Computed values

Fe4GeSi3 (R3), +1% biaxial strain in the (0001) plane by GGA-PBE (remark: doubtful: the gap is so narrow that the bands may be crossed or inverted) -> calculated smallest direct gap 0.149 eV
CuScF4 (R-3m), on the lattice of CuTlF4 by GGA-PBEsol -> calculated smallest direct gap 0.687 eV
Cu2InAlO4 (C2/m) by PBE0 -> calculated smallest direct gap 3.202 eV
MgCdZn2S4 (P3m1) by HSE -> calculated smallest direct gap 2.652 eV
Al₄Ga₄As₇Sb (Pm), -3% uniaxial strain along [001], other dimensions held by GGA-PBEsol -> calculated smallest direct gap 0.501 eV
ordered W₀.₇₅Mo₀.₂₅O₃ (P4), +1.5% biaxial strain in the (001) plane by GGA-PBE -> calculated smallest direct gap 0.199 eV
ZnB₂ZrO₆ (R-3) by GGA-PBE -> calculated smallest direct gap 4.053 eV
titanium dioxide (P4₂/mnm), on the lattice of SnO2 by GW (G₀W₀@PBE) -> calculated smallest direct gap 2.611 eV; vs measured: unstrained TiO2 (anatase, I41/amd): smallest direct gap = 3.98 eV (experiment quoted from earlier work)